At the rev-vdW-DF2 level, tetragonal silver gallium telluride (space group I-42d) (+3% biaxial strain in the (110) plane) shows an average volume per atom of 32.9 Å³/atom. Measurements on unstrained AgGaTe2 (I-42d) find a volume of 29.51 Å³/atom (diffraction).